Calculated properties

Calculations on Al1 As1 In1 P1 [P3m1, #156] (+3% strain applied along the [11-20] axis) with PET-MAD-S 1.6 (machine-learned potential) yield an atomic volume of 24.6 Å3/atom.
Calculations on ordered Sr0.5Ca0.5H2 [Pmn2_1, #31] with SevenNet-l3i5 (machine-learned potential) yield an atomic volume of 13.4 Å3/atom.
Calculations on rhombohedral aluminum carbide [R-3m, #166] with SCAN yield an atomic volume of 11.4 Å3/atom. Experimentally, it has a volume of 11.42 Å³/atom (diffraction).
With r2SCAN, we obtain for ordered Sn0.5Si0.5O2 [Cmmm, #65] (under biaxial strain of +1.5% in the (010) plane) an atomic volume of 10.1 Å3/atom.
Calculations on hexagonal Gd2O3 [P-3m1] (-1% biaxial strain in the (0001) plane) with SevenNet-l3i5 (machine-learned potential) yield an atomic volume of 14.4 Å3/atom. Experimentally, unstrained Gd2O3 (Ia-3) has a volume of 15.70 Å³/atom (diffraction).
With PBEsol, we obtain for Hf3NbN4 [C2/m] (+1.2% biaxial strain in the (010) plane) an atomic volume of 11.3 Å3/atom.
Calculations on In3 N6 Sc2 Y1 [Cm, #8] with PBE yield an atomic volume of 12.8 Å3/atom.
With MACE-MPA-0 (machine-learned potential), we obtain for C1 Ge2 Sn3 [I-4m2, #119] (under biaxial strain of +1.5% in the (001) plane) an atomic volume of 24.6 Å3/atom.
With PBEsol, we obtain for Pb2GeSiO8 [Cmm2] (+1.5% biaxial strain in the (010) plane) an atomic volume of 11.4 Å3/atom.
With PBE, we obtain for As1 Ba1 Fe2 P1 [I4mm, #107] an atomic volume of 19.2 Å3/atom.
With SCAN, we obtain for cubic Laves phase Au2Pb (under biaxial strain of +1.2% in the (110) plane) an atomic volume of 21.3 Å3/atom. When unstrained Au2Pb (Fd-3m) is measured, the volume is 20.75 Å³/atom (diffraction).
Calculations on B2 YZn [Pm-3m, #221] (under biaxial strain of +1% in the (111) plane) with r2SCAN yield an atomic volume of 23.0 Å3/atom. As measured, unstrained YZn (Pm-3m) has a volume of 22.90 Å³/atom (diffraction).